Computed values

Task: estimate the a learned potential, quasi-harmonic to first order, on a structure that the potential relaxed and DFT didn't result for nickel bismuthide [P6_3/mmc].
Answer: α_L (directional avg., 300 K, ML potential) 14.9 ppm/K, linear thermal expansivity α averaged over 300–1000 K with a machine-learned force field 15.2 ppm/K, MLIP-predicted mode-averaged Gruneisen parameter at T = 300 K 2.03, thermal pressure coefficient at 300 K from a machine-learning potential 4.27 MPa/K, axial thermal expansivity along a at T = 300 K using a machine-learned force field 14.4 ppm/K and linear thermal expansion coefficient along the b axis at 300 K from a machine-learned potential 14.4 ppm/K

Q: What does a learned potential, quasi-harmonic to first order, on a structure that the potential relaxed and DFT didn't give for LiNd4Ga6Al6 [Im-3m]?
A: The α_L (directional avg., 300 K, ML potential) is 15.4 ppm/K, the linear thermal expansivity α averaged over 300–1000 K with a machine-learned force field is 16.2 ppm/K, the MLIP-predicted mode-averaged Gruneisen parameter at T = 300 K is 1.59, the thermal pressure coefficient at 300 K from a machine-learning potential is 3.10 MPa/K, the axial thermal expansivity along a at T = 300 K using a machine-learned force field is 15.4 ppm/K and the linear thermal expansion coefficient along the b axis at 300 K from a machine-learned potential is 15.4 ppm/K.

Task: estimate the a learned potential, quasi-harmonic to first order, on a structure that the potential relaxed and DFT didn't result for AlSb [F-43m].
Answer: α_L (directional avg., 300 K, ML potential) 4.3 ppm/K, linear thermal expansivity α averaged over 300–1000 K with a machine-learned force field 4.9 ppm/K, MLIP-predicted mode-averaged Gruneisen parameter at T = 300 K 0.58, thermal pressure coefficient at 300 K from a machine-learning potential 0.75 MPa/K, axial thermal expansivity along a at T = 300 K using a machine-learned force field 4.3 ppm/K and linear thermal expansion coefficient along the b axis at 300 K from a machine-learned potential 4.3 ppm/K
Experimentally, AlSb (F-43m) has a linear thermal expansion coefficient of 4.2 10⁻⁶/K (300 K), a Grüneisen parameter of 0.6 (high-temperature value, thermal expansion) and a linear thermal expansion coefficient of 3.7 10⁻⁶/K (zincblende, 300 K).